Calculated properties

When the (22-41) surface of Be6Co2B (P-62m, #189) is calculated with r²SCAN (remark: perhaps lowered by a distortion), the surface energy is 1.90 J m-2.
We ran r2SCAN+U with independent particles and HSE06's gap, at long wavelengths on ScFeMgO4 (P4122, #91) (gap: HSE06, wavelength: 193, thickness: 500) and found that its independent-particle refractive index in the long-wavelength limit is 1.96 and its independent-particle birefringence Δn in the long-wavelength limit is 0.007.
When antiperovskite ZnNi3N (spin-orbit: if heavy) is calculated with r²SCAN, the logarithmic moment ω_log of the Eliashberg spectral function at the r2SCAN level, after any spin-orbit correction is 15.1 meV, the intrinsic London penetration depth from r²SCAN, with any correction for spin-orbit coupling is 75 nm, the ξ0 (clean limit, r2SCAN + any SOC correction) is 22 nm, the relative spread of the superconducting gap over the Fermi surface (r2SCAN, with any SOC correction) is 83 % and the product λ⟨ω²⟩ of EPC constant and mean square phonon frequency in r2SCAN, with any SOC correction is 490 meV².
When L12 AuCu3 (Pm-3m, #221) is calculated with r²SCAN, the mass per unit volume is 12.36 g/cm3, the energy relative to the most stable decomposition products is -10 meV per atom, the crystal binding energy relative to isolated atoms is 3.82 eV/atom and the density of states at the Fermi level is 0.26 per eV per atom.
We ran r²SCAN on the (131) surface of ScSbTe3 (Fddd) and found that its surface energy is 0.28 J m-2.
When Zr2CH2 (P-3m1, #164) is calculated with phonons alone in PBEsol, at 300 K, the electron mean free path λ (300 K) is 29.8 nm.
When Os3ReB4 (P-6m2, #187) is calculated with r²SCAN, the mass per unit volume is 16.02 g/cm3, the energy relative to the most stable decomposition products is 19 meV per atom, the crystal binding energy relative to isolated atoms is 7.31 eV/atom and the density of states at the Fermi level is 0.26 per eV per atom.
We ran r2SCAN+U on PdCuO2 (Pmna, #53) and found that its max. atomic moment is 0.64 μ_B, its spontaneous magnetization is 0.00 T and its energy change from FM to the most stable non-FM ordering is -32 meV per magnetic atom.
We ran r2SCANh on SnZrO3 (R-3, #148) and found that its calculated Eg is 3.18 eV.
When SiP (silicon monophosphide) (R3m, #160) is calculated with HSE06, the calculated smallest direct gap is 2.67 eV. Experimentally, SiP (Cmc21) has a band gap of 1.71 eV.
When Ga3Hg2Cu3Si4Te16 (P-4, #81) is calculated with HSE06, the net magnetic moment μ is 0.00 μ_B/atom.
We ran r²SCAN on HfSc3Si4O13N (C2/m, #12) and found that its bulk modulus K is 178 GPa.